Computed values

[r2SCAN] Pb₆S₂SeTe₃ (P31m): hole conductivity effective mass (directional harmonic mean) = 0.532 m_0
[PBE] GaN₂Y (P4̄m2): computed min. direct gap = 1.663 eV
[PBE] LiNi₆Si₄ (R3̄m): net magnetization = 0.0 μ_B/atom
[PET-OMAD-S (machine-learned potential)] AgCdO₄P (Cmcm), biaxial ε∥ = -0.5%, (001) plane: E_strain = 0.302 meV atom⁻¹, direction-averaged in-plane stress σip (positive for tension) = -0.768 GPa
[HSE06] CdHg₂MgSTe₃ (Amm2) (remark: doubtful: it includes the strain energy of another functional's geometry): energy relative to the ordered Pm structure = 0.209 meV atom⁻¹
[PBE] FeNiPdPt (Pmmm), biaxial ε∥ = +2.4%, (010) plane: maximum distance from Pt to its first-shell neighbors = 2.730 angstrom, strain perpendicular to the (010) plane = -2.757 %
[SevenNet-l3i5 (machine-learned potential)] Ga₄NP₃ (P4̄3m): average volume per atom = 18 Å3/atom
[PBEsol] Co₁₁Ti₅ (P4mm): lattice parameter a = 3.625 angstrom, unit-cell parameter c = 14.01 angstrom, theoretical density = 8.008 g/cm^3, average nearest-neighbor distance ⟨dNN⟩ = 2.451 angstrom, d_min(Ti–first shell) = 2.392 angstrom, maximum distance from Ti to its first-shell neighbors = 2.801 angstrom
[PBE] LiAg2 (P-62m), -2.4% uniaxial strain along [1-100]: lattice parameter a = 7.645 angstrom, unit-cell parameter c = 2.890 angstrom, theoretical density = 7.458 g/cm^3, average nearest-neighbor distance ⟨dNN⟩ = 2.693 angstrom, d_min(Ag–first shell) = 2.653 angstrom, maximum distance from Ag to its first-shell neighbors = 2.987 angstrom
[PBEsol] Ge₃Pb₂Sn (I4̄m2), uniaxial [100] strain of +1.5%: average volume per atom = 31 Å3/atom
[LDA] α-N₄Si₃: computed Eg = 4.6 eV; vs expt.: optical gap = 5.6 eV (powder, diffuse reflectance edge)
[r2SCAN] Al₂AuCoTl₂ (R3̄m): computed Eg = 0.0 eV
[rev-vdW-DF2] Se₂Zr (P3̄m1): C33 = 39.51 GPa, C44 = 11.71 GPa, ν_VRH = 0.217
[HSE06@PBE] HfPtS4 (P2/m), -1.5% biaxial strain in the (100) plane: computed Eg = 1.3 eV
[PBE0] O₇ScSi₂Y (C2), biaxial ε∥ = +1%, (010) plane: computed Eg = 7.5 eV
[HSE06@PBE] Ga3AlP3As (Cm), +2.4% biaxial strain in the (001) plane, other dimensions held: computed Eg = 1.8 eV
[PBE] rock salt CaO: static k value = 16; vs expt.: static permittivity = 11.1 (infrared dielectric response)
[PET-MAD-S 1.6 (machine-learned potential)] AlAsIn₂Sb₂ (P3m1), (0001) in-plane biaxial strain of +2.4%, no out-of-plane cell relaxation (remark: without LO-TO splitting): highest Γ-point phonon frequency = 336 cm⁻¹
[HSE06@PBE] KPZn (P6₃/mmc), biaxial ε∥ = +2%, (0001) plane: computed min. direct gap = 1.573 eV
[PBE+D3(BJ)] MoS₂Se₆W₃ (P3m1), (0001) in-plane biaxial strain of +1.6%, no out-of-plane cell relaxation (remark: doubtful: the gap is so narrow that the bands may be inverted): effective mass of electrons = 0.69 m_0
[PBE+D3(BJ)] MoS₄W (P2₁/m): theoretical density = 6.418 g/cm^3, average nearest-neighbor distance ⟨dNN⟩ = 2.409 angstrom, lattice parameter a = 5.686 angstrom, cell length b = 3.187 angstrom, unit-cell parameter c = 11.72 angstrom, lattice angle β of the conventional cell = 96.32 degrees
[r2SCAN+D3(BJ)] AlAs₅Ga₂In₂ (C2) (remark: doubtful: it includes the strain energy of another functional's geometry): energy per atom referenced to the Imm2-ordered phase with 40% unlike pairs = -1.155 meV atom⁻¹
[PBEsol] Ba₇CaO₂₄Pb₈ (Pm3̄m) (remark: doubtful: it includes the strain energy of another functional's geometry): formation enthalpy = -1.8 eV atom⁻¹
[PBE+D3(BJ)] Ge₂N₈Si₃Sn (Pm), uniaxial [001] strain of +2%: E_strain = 3.319 meV atom⁻¹, σ (uniaxial, tension positive) = 4.513 GPa